Computed values

[DFT (LDA)] trigonal WTiS3Se (P3m1, no. 156): electronic density of states near the Fermi level (within about 0.4 eV) = 0.281 states/eV per atom
[DFT-PBE] cubic nickel dioxide (Fd-3m, no. 227), -3% biaxial strain in (001), no Poisson relaxation: strain-induced change in total energy = 15.19 meV atom⁻¹, average of the two in-plane principal stresses (tension taken as positive) = -7.577 GPa
[PET-OMat-S (machine-learned potential)] monoclinic In4AlN3Sb2 (Cm, no. 8) (remark: doubtful: it relaxed to a cell whose proportions differ from the given one's by over 8%): volume per atom = 21.0 Å³ per atom
[DFT-PBEsol] β-NiMn, at 4 GPa: net magnetic moment μ = 2.14 μB per atom
[DFT-PBEsol] trigonal HfTiVN3 (P3m1, no. 156) (remark: doubtful): electronic density of states near the Fermi level (within about 0.2 eV) = 0.506 states/eV per atom
[DFT-PBEsol] hexagonal CrNb3S6 (P6_322, no. 182), ferromagnetically ordered: volume per atom = 16.8 Å³ per atom
[DFT-PBE] orthorhombic Al3PN2 (Cmc2_1, no. 36), -4.5% axial strain along [001] at fixed cross-section: computed Eg (direct) = 2.415 eV
[DFT-PBEsol] tetragonal KCuVN2 (P-4m2, no. 115): unit-cell parameter a = 3.491 Å, c = 6.144 Å, D_calc = 4.028 g/cm^3, mean nearest-neighbor separation = 2.133 Å, d_min(N–first shell) = 1.975 Å, longest N bond length in the first coordination shell = 1.975 Å
[PW91] monoclinic ordered Mg0.5Zn0.5O (Cm, no. 8), under uniaxial strain of +4.5% in the [001] direction (remark: doubtful: it includes the strain energy of another functional's geometry): strain-induced change in total energy = 8.698 meV atom⁻¹
[MACE-MPA-0 (machine-learned potential)] triclinic CuMnO2 (P-1, no. 2), (001)-plane biaxial strain: +4.5%: volume per atom = 13.2 Å³ per atom; vs observed: unstrained CuMnO2 (C2/m): volume = 11.38 Å³/atom (diffraction)
[PET-OMAD-S (machine-learned potential)] monoclinic ordered Ga2Sb0.5P1.5As (Cm, no. 8): frequency of the lowest Γ-point optical mode (negative values denote imaginary frequencies) = 37.35 cm-1
[DFT-r2SCAN] orthorhombic PbBi2RuO6 (Pmm2, no. 25), at 4 GPa: longest Ru bond length in the first coordination shell = 2.040 Å, volumetric strain = -6.912 %